Simulation summary

[r²SCAN] MnFe3As4 (Pm): theoretical density = 7.37 g/cm^3, energy relative to the most stable decomposition products = 38 meV/atom, cohesive energy = 3.74 eV atom⁻¹, DOS(EF) = 0.29 per eV per atom
[r²SCAN+U] LiMn2O4 (P2/m): atomic volume = 11 Å³/atom; vs measured: LiMn2O4 (Fd-3m): volume = 9.99 Å³/atom (diffraction)
[GGA-PBE] UTc2Sn (P63/mmc): atomic volume = 20 Å³/atom
[a learned potential, harmonic, on a structure that the potential relaxed and DFT didn't] CoBeB (Fdd2): lowest Γ-point optical phonon frequency from a machine-learned potential (negative if imaginary) = 231 cm-1, MLIP highest zone-center phonon frequency without the non-analytical correction = 681 cm-1, MLIP-predicted frequency of the softest cell-doubling mode (negative for an unstable mode) = 169 cm-1, largest imaginary phonon frequency from a machine-learning potential (given as negative, 0 if none) = 0 cm-1, MLIP maximum phonon frequency = 690 cm-1, average phonon frequency from a machine-learning interatomic potential = 418 cm-1
[r²SCAN] CaSn₂P₂ (#194): net magnetization = 0.0 μB/atom
[r²SCAN] ScMgPd₄Si₄ (#123), nonmagnetic calculation: theoretical density = 6.25 g/cm^3, cohesive energy = 4.75 eV atom⁻¹, DOS(EF) = 0.47 per eV per atom
[GGA-PBE] TbCrO3 (Pnma): shear modulus of elasticity = 93 GPa, Young's modulus E = 240 GPa
[optB86b-vdW] TlAgS (#12): heat of formation = -0.2 eV atom⁻¹; vs measured: TlAgS (phase not stated): formation enthalpy = -72.9 kJ/mol (298 K, EMF)
[r²SCAN] CaPb₂OsO₆ (#14): net magnetization = 0.2 μB/atom
[r²SCAN+rVV10] KTeO₃ (#225): theoretical Eg = 0.1 eV
[DD-r²SCANH with spin-orbit coupling] TlAlF₄ (thallium tetrafluoroaluminate) (#15): smallest vertical gap relative to the band gap Eg, both from DD-r2SCANH = 0.26 eV
[r²SCAN+rVV10] BiSbS₃ (#62): atomic volume = 25 Å³/atom
[r²SCAN] Na₂BeSi₅O₁₂ (#20): theoretical density = 2.51 g/cm^3, energy relative to the most stable decomposition products = 34 meV/atom, cohesive energy = 6.04 eV atom⁻¹
[r²SCAN+rVV10] Sr₂H₃Cl (#164): heat of formation = -1.3 eV atom⁻¹
[r²SCAN] CuScS₂ (#156): atomic volume = 18 Å³/atom; vs measured: volume = 18.40 Å³/atom (diffraction)
[rev-vdW-DF2] tetragonal yttrium oxychloride (#129): net magnetization = 0.0 μB/atom
[GGA-PBE] CaPb (Pm-3m): atomic volume = 31 Å³/atom
[GGA-PBE] chalcopyrite BeCN₂ (#122): theoretical Eg (direct) = 3.85 eV
[r²SCAN+rVV10] NaMn₂SbTe (#109): maximum altermagnetic splitting ΔE_max = 0.58 eV, average AM spin splitting = 0.224 eV, energy gain of the most stable altermagnetic configuration over the lowest non-altermagnetic one = 1.1 meV per magnetic atom
[r²SCAN] BaPdSn₂Sb (#107): theoretical Eg = 0.0 eV
[r²SCAN+rVV10] (CNCl)(CCl4) (P21/m): theoretical density = 1.97 g/cm^3, energy relative to the most stable decomposition products = 184 meV/atom, cohesive energy = 3.42 eV atom⁻¹
[PBE force theorem] MnCoSi (#189), transition: Curie: Curie-Weiss temperature ΘCW from force-theorem exchange parameters = 715 K, magnon bandwidth from the magnetic force theorem = 532 meV, spin-wave stiffness constant (magnetic force theorem) = 177 meV Å²
[r²SCAN] SrLaFeO4 (I4mm): net magnetization = 0.0 μB/atom
[GGA-PBEsol] Ti₂Ta₃Si₃ (#193), compare: mixture: DFT energy gap at the PBEsol level = 0.00 eV